Calculated properties

According to r2SCAN meta-GGA, Ti3GeN2 in P63/mmc has a bulk modulus of 210 GPa.
According to r2SCAN meta-GGA, hexagonal perovskite Ba5Ta4O15 has a bulk modulus of 128 GPa.
At the r2SCAN meta-GGA level, rhombohedral C2 Ta1 V1 in No. 166 shows a bulk modulus of 289 GPa.
At the r2SCAN meta-GGA level, Sc4O3N in R-3m shows a bulk modulus of 194 GPa.
According to r2SCAN meta-GGA, marcasite lithium superoxide has a bulk modulus of 54 GPa.
According to r2SCAN+rVV10, orthorhombic Pb1 Pt1 Se3 in No. 63 has a bulk modulus of 60 GPa.
According to DFT (PBEsol), rhombohedral ScNb2MoC3H in No. 160 has a bulk modulus of 242 GPa.
At the r2SCAN+rVV10 level, monoclinic Br1 Nb1 Te3 in No. 15 shows a bulk modulus of 21 GPa.
In the lab, InTe (I4/mcm) shows a bulk modulus of 28.7 GPa (high-pressure diffraction). According to r2SCAN+rVV10, InTe in P63/mmc has a bulk modulus of 48 GPa.
According to r2SCAN+rVV10, orthorhombic cupric chloride in No. 58 has a bulk modulus of 26 GPa.
At the r2SCAN meta-GGA level, orthorhombic Ba2 Te1 in No. 62 shows a bulk modulus of 16 GPa.
According to r2SCAN+rVV10, cubic F12 Ni1 P4 in No. 217 has a bulk modulus of 7 GPa.
At the r2SCAN+rVV10 level, monoclinic Bi1 I2 Sb3 in No. 12 shows a bulk modulus of 22 GPa.
According to r2SCAN+rVV10, cubic Be3 Mg1 Te4 in No. 215 has a bulk modulus of 54 GPa.
At the r2SCAN meta-GGA level, Ca16Zr6TiSn9N32 in C2/m shows a bulk modulus of 165 GPa.
Experimentally, Ca3Cr2Si3O12 (Ia-3d) has a bulk modulus of 162 GPa (300 K, Brillouin scattering). At the r2SCAN meta-GGA level, Ca3Cr2Si3O12 in Ia-3d shows a bulk modulus of 162 GPa.
According to r2SCAN meta-GGA, cubic Bi2 K1 in No. 227 has a bulk modulus of 32 GPa.
At the r2SCAN meta-GGA level, cubic Bi3 O11 Re3 in No. 201 shows a bulk modulus of 157 GPa.
At the DFT-LDA level, cubic Er3 Hg4 Mg1 in No. 229 shows a bulk modulus of 83 GPa.
At the r2SCAN meta-GGA level, rhombohedral lithium metavanadate in No. 161 shows a bulk modulus of 107 GPa.
According to r2SCAN+rVV10, orthorhombic Cd1 In3 P5 Sn1 in No. 20 has a bulk modulus of 69 GPa.
Experimentally, AlAs (zincblende, F-43m) has a bulk modulus of 77 GPa. According to r2SCAN+rVV10, wurtzite aluminum arsenide has a bulk modulus of 77 GPa.
According to r2SCAN+rVV10, orthorhombic Sc3 Zr2 in No. 63 has a bulk modulus of 71 GPa.
At the r2SCAN meta-GGA level, tetragonal beryllium diphosphide in No. 88 shows a bulk modulus of 95 GPa.